Simulation summary

When Ni3B2 (Immm) is calculated with PET-OMat-S (machine-learned potential) (remark: without LO-TO splitting), the maximum zone-center phonon frequency (no LO-TO splitting) is 733 1/cm. We ran LDA on ZrCuAl (P-62m) (remark: doubtful: it includes the strain energy of another functional's geometry) and found that its enthalpy of formation is -0.5 eV/atom. We ran EAM (force field) on WMo2Co (R-3m) (remark: doubtful: it relaxed to a cell whose proportions differ from the given one's by over 8%; without LO-TO splitting) and found that its maximum zone-center phonon frequency (no LO-TO splitting) is 230 1/cm. When MnFe5Ni2 (P4_2/mmc) is calculated with MEAM (force field), the atomic volume is 12 Å3/atom. We ran rVV10 on C8H18N2O4 (C2/m) (4.5 GPa) and found that its atomic volume is 7 Å3/atom. When C8H18N2O4 (C2/m) at ambient pressure is measured, the volume is 8.38 Å³/atom (298 K, diffraction). When L21 MnCo2Ge (+0.8% isotropic strain within the (001) plane) is calculated with TASK, the magnetization M is 1.3 μB/atom. In experiments on unstrained MnCo2Ge (Heusler, Fm-3m), the saturation moment per atom is 1.23 μB. We ran HSE06 on SrAgAs (I4_1md) and found that its v_t (polycrystal) is 2.040 km s⁻¹ and its Debye characteristic temperature from elastic data is 229.9 K. Measurements on SrAgAs (P63/mmc) find a Debye temperature of 220 K (single crystal, calorimetric, low-temperature Cp/T fit with T^3 and T^5 terms). We ran r2SCAN on IrRh3Al12 (Imm2) (+1.8% shear strain between [100] and [001]) and found that its D(E) averaged from about 0.4 eV below to about 0.4 eV above E_F is 0.188 states/eV per atom, its ΔE vs. the undeformed cell is 0.836 meV per atom and its tangential stress is 0.954 GPa. When Y6P3As2Bi (C2/m) (on the lattice of La6P3As2Bi) is calculated with BEEF-vdW, the D(E) averaged from about 0.4 eV below to about 0.4 eV above E_F is 0.122 states/eV per atom. We ran r2SCAN on T′-lanthanum cuprate (ε_biax = +1.6% in the (100) plane, all other strains zero) and found that its average nearest-neighbor distance ⟨d_NN⟩ is 2.223 Å, its shortest O–X distance (X in the first shell) is 1.996 Å and its maximum first-shell O–neighbour separation r_max is 2.394 Å. We ran PET-OMat-S (machine-learned potential) on BeZn5Te6 (P3m1) and found that its enthalpy of formation is -0.4 eV/atom. We ran PBEsol on Zr5MnRh4 (P4/mmm) and found that its atomic volume is 17 Å3/atom.